Computed values

rev-vdW-DF2 predicts that NdS3 (space group Cmcm) has a density of states N(E) averaged over approximately EF ± 0.2 eV of 0.671 states/eV per atom, an electron spin polarization in an energy window around EF of 73.56 % and a highest spin moment of any atom of 2.807 μ_B. vdW-DF-cx gives Ni3Cu5 (space group P4mm) (+1% axial strain in the [110] direction) a density of states N(E) averaged over approximately EF ± 0.2 eV of 0.937 states/eV per atom. PET-OMat-S (machine-learned potential) gives Au2SnBi (space group Cm) a formation energy per atom of -0.1 eV/atom. Measurements on NaBaP (P-62m) find a volume of 28.37 Å³/atom (diffraction). r²SCAN gives NaBaP (space group F-43m) a volume of 33 Å³/atom. rMS-RPBEl predicts that CoPtPd2Si5 (space group P3m1) (-3% axial strain in the [0001] direction) has a density of states N(E) averaged over approximately EF ± 0.2 eV of 0.399 states/eV per atom. GGA-PBEsol gives NiPt2PdSi4 (space group Pm) a formation energy per atom of -0.7 eV/atom. r2SCAN+D3(BJ) predicts that WV2SnS8 (space group P2/m) has a density of states N(E) averaged over approximately EF ± 0.4 eV of 0.510 states/eV per atom, an electron spin polarization in an energy window around EF of 43.86 % and a highest spin moment of any atom of 1.542 μ_B. MEAM (force field) gives Ni2Al3 (space group I4/mmm) (-2.4% axial strain in the [100] direction) a volume of 13 Å³/atom. PET-OMat-S (machine-learned potential) predicts that NbV2Si6 (space group C222) (remark: without LO-TO splitting) has a top zone-centre optical mode of 422 cm-1. SevenNet-0 (machine-learned potential) predicts that TaIr2Co (space group Ama2) has a G_VRH of 57.60 GPa, a Young's modulus (Voigt–Reuss–Hill average) of 162.0 GPa, a ν (Hill average) of 0.407, a longitudinal sound speed in the polycrystalline material of 4.497 km s⁻¹, a polycrystalline shear wave velocity of 1.784 km s⁻¹ and a Debye temperature from elastic constants of 247.8 K. r²SCAN predicts that MgPt2 (space group Pnma) has a ρ_calc of 14.93 g/cm^3, an average nearest-neighbor distance ⟨dNN⟩ of 2.716 Å, a cell length a of 5.553 Å, a cell parameter along the b axis of 3.977 Å, a c lattice constant of 8.350 Å and an average of the 12 shortest interatomic distances from the Pt site of 2.789 Å. PET-OMAD-S (machine-learned potential) predicts that RbTlAu2I4 (space group I222) has a formation energy per atom of -0.6 eV/atom. HSE predicts that Ca2ZnAsSb (space group Cmc21) has a calculated Eg^dir of 1.378 eV. r²SCAN gives Ba2SrP2O8 (space group R-3m) a direction-averaged hole mass mh (harmonic mean) of 2.283 m₀. HSE gives lanthanum copper oxysulfide (space group P4/nmm) (fixed LaCuOSe cell) an average electron effective mass of 0.34 m₀. GGA-PBEsol gives Al5GaP5As (space group Pmm2) a volume of 21 Å³/atom.